Calculations on Hf2ZrTiO8 (Pmm2) with RPBE (remark: doubtful: it includes the strain energy of another functional's geometry) yield a ΔE_f of -3.0 eV per atom.

With PBE, we obtain for HfTi4Fe24 (I-43m) a ΔE_f of -0.1 eV per atom.

Calculations on HgO (P3221) (+1.5% uniaxial strain along [1-100], other dimensions held) with r2SCAN+D3(BJ)-ATM yield a calculated band gap of 1.7 eV. Measurements on unstrained HgO (montroydite, Pnma) find a band gap of 1.9 eV.

With rigid-ion Morse (force field), we obtain for K2NiF4-type Sr2SnO4 (I4/mmm, #139) (external pressure of 4 GPa) a bulk modulus of 131 GPa. When Sr2SnO4 (I4/mmm) at ambient pressure is measured, the bulk modulus is 122 GPa (powder, synchrotron XRD in a diamond anvil cell).

Calculations on tetragonal CoCuAl2 (P4/mmm, #123) with PBE yield a net magnetization of 0.1 μB per atom.

Calculations on In2AlGaP3As (Amm2) with LAK yield a mean atomic volume of 24 Å^3/atom.

Calculations on Sn3Si7 (R3m) with PET-MAD-S 1.6 (machine-learned potential) yield a ΔE_f of 0.2 eV per atom.

With LAK, we obtain for a sheet of GaTe an E_vac − E_CBM of 3.7 eV.